Computed values

With GGA-PBE, we obtain for MgZnSSe (Pmm2) (-1% uniaxial strain along [001]) a lowest zone-center optical phonon frequency (negative if imaginary) of 82.56 cm⁻¹ and a mean electronic dielectric constant ε_∞ of 5.358.

With GGA-PBEsol, we obtain for A15 Mo₃Ir a DOS near E_F (about ±0.2 eV) of 1.166 states/eV per atom.

Calculations on AlSc4N5 (R-3m) with r2SCAN meta-GGA yield a computed band gap of 0.54 eV.

Calculations on rhombohedral gallium aluminum oxide (GaAlO₃) (R3c) (at the lattice parameters of InAlO₃) with HSE06 hybrid DFT yield a computed direct gap E_g,dir of 4.438 eV. Measurements on GaAlO3 (alloy, R-3c) find a band gap of 6.45 eV (film, XPS energy-loss onset).

Calculations on orthorhombic thallium chromium tantalum oxide (TlCrTaO₆) (Ima2) with PBE+U yield a net spin moment of 0.00 Bohr magnetons per atom.

Calculations on tetragonal hafnium zirconate (I4̄2m) with LAK (remark: doubtful: it includes the strain energy of another functional's geometry) yield a configurational energy (Pmmn ordering taken as zero) of -0.519 meV per atom.

Calculations on CdTiO2Se (P4/mmm) with RPBE yield a lowest zone-center optical phonon frequency (negative if imaginary) of -312.6 cm⁻¹.

Calculations on monoclinic B₅NP₄ (Cm) with HSE06@PBE yield a computed direct gap E_g,dir of 2.032 eV.

Calculations on Ti2CrN3 (P-3m1) with GGA-PBEsol yield a net spin moment of 0.32 Bohr magnetons per atom.

With HSEsol, we obtain for an ultrathin sheet of GeSnS₂Se₂ (uniaxially strained by +2.4% along a shortest lattice vector, transverse dimensions unchanged) a computed band gap of 1.16 eV.

With r2SCAN meta-GGA, we obtain for 4H-germanium (ε_biax = -2% in the (0001) plane) an energy difference ΔE with respect to the unstrained lattice of 10.83 meV per atom and a ⟨σ_∥⟩ (tension positive) of -4.054 GPa.

With MACE-MPA-0 (machine-learned potential), we obtain for tetragonal Fe-Co-Pd compound Fe₅Co₂Pd₃ (P4/mmm) a volume of 13.1 A^3/atom.

Calculations on cubic aluminum indium phosphide (Al₃InP₄) (P4̄3m) (ε_biax = +1% in the (001) plane) with DFT-LDA yield a volume of 21.3 A^3/atom.

Calculations on hexagonal diiron silicide (P6₃/mmc) (under 1.5 GPa) with GGA-PBEsol yield an a-axis length of 3.961 Å, a c-axis lattice parameter of 4.815 Å, a density of 7.098 g/cm3, an avg. NN distance r_NN of 2.327 Å, a shortest bond length from Si to its first coordination sphere of 2.287 Å and a largest Si–ligand distance in the first coordination shell of 2.584 Å. Measurements on Fe2Si (phase not stated) at ambient pressure find a density of 7 g/cm³.

With GGA-PBE, we obtain for monoclinic Pt₂Ni₆GeSi₇ (Pm) (under 15 GPa) a DOS near E_F (about ±0.4 eV) of 0.272 states/eV per atom.

With PET-OMAD-S (machine-learned potential), we obtain for ZrNb2TiSi4 (Pmm2) a volume of 15.8 A^3/atom.

With GGA-PBEsol, we obtain for tetragonal In₂NAs (I4̄2d) a volume of 20.8 A^3/atom.

Calculations on cubic ScMn₂SbO₆ (Fm3̄m) with GGA-PBE (remark: not the ground state) yield a formation energy from the elements of -1.53 eV atom⁻¹.

With GGA-PBEsol, we obtain for trigonal gallium aluminum indium nitride (Ga₃Al₂InN₆) (P31m) an a-axis length of 5.568 Å, a c-axis lattice parameter of 5.198 Å, a density of 5.496 g/cm3 and an avg. NN distance r_NN of 1.931 Å.

Calculations on hexagonal W-Mo-Co compound WMoCo₆ (P6̄m2) (+1% axial strain in the [112̄0] direction) with MACE-MPA-0 (machine-learned potential) yield a volume of 11.6 A^3/atom.

With DFT-LDA, we obtain for trigonal InGaSSe (P3m1) (ε_biax = -2.4% in the (0001) plane) a computed direct gap E_g,dir of 0.885 eV.

Calculations on cubic rubidium silver selenide (RbAgSe) (F4̄3m) with PBE+D3(BJ) (remark: doubtful: it includes the strain energy of another functional's geometry) yield a formation energy from the elements of -0.31 eV atom⁻¹.

Calculations on NaCdP (P63mc) with PBE+D3(BJ) (remark: doubtful: it includes the strain energy of another functional's geometry) yield a formation energy from the elements of -0.25 eV atom⁻¹.

Calculations on BePbSTe (R3m) (+1.2% uniaxial strain along [11-20]) with rev-vdW-DF2 (remark: doubtful) yield a DOS near E_F (about ±0.2 eV) of 0.263 states/eV per atom.

With DFT-LDA, we obtain for rhombohedral titanium nickel aluminum phosphide (Ti₂Ni₂AlP) (R3m) a hole effective mass m_h* harmonically averaged over directions of 0.615 m_e.

Calculations on Co4InP (P-6m2) with SevenNet-0 (machine-learned potential) yield an elastic stiffness constant C11 of 169.3 GPa, an elastic stiffness constant C12 of 290.7 GPa, an elastic stiffness constant C13 of 120.0 GPa, an elastic stiffness constant C33 of 321.7 GPa and an elastic stiffness constant C44 of 1.84 GPa.

Calculations on 1T-germanium(IV) selenide (at the lattice parameters of SnSe₂) with rev-vdW-DF2 (remark: doubtful) yield a DOS near E_F (about ±0.2 eV) of 0.332 states/eV per atom.

Calculations on Zn2SnGeO6 (R3) with SevenNet-0 (machine-learned potential) yield a formation energy from the elements of -1.56 eV atom⁻¹.

With GGA-PBEsol, we obtain for Nb2TiWO8 (Cm) a density of 6.065 g/cm3, an avg. NN distance r_NN of 1.918 Å, an a-axis length of 12.31 Å, a b lattice parameter of 4.000 Å, a c-axis lattice parameter of 6.375 Å and an angle between the a and c axes of the conventional cell of 108.0 °.

With HSE06 hybrid DFT, we obtain for BaTiO3 (Amm2) (+1.5% uniaxial strain along [001]) a computed direct gap E_g,dir of 4.079 eV. Experimentally, unstrained BaTiO3 (tetragonal, P4mm) has a smallest direct gap of 3.05 eV (single crystal, 298 K, from k^2 extrapolation, optical absorption edge).

Calculations on orthorhombic zirconium monosilicide (Cmmm) with DFT-LDA yield a volume of 17.2 A^3/atom. Experimentally, ZrSi (Cmcm) has a volume of 17.49 Å³/atom (diffraction).

With PBE+U, we obtain for monoclinic Li₂MnS₂O₈ a net spin moment of 0.00 Bohr magnetons per atom.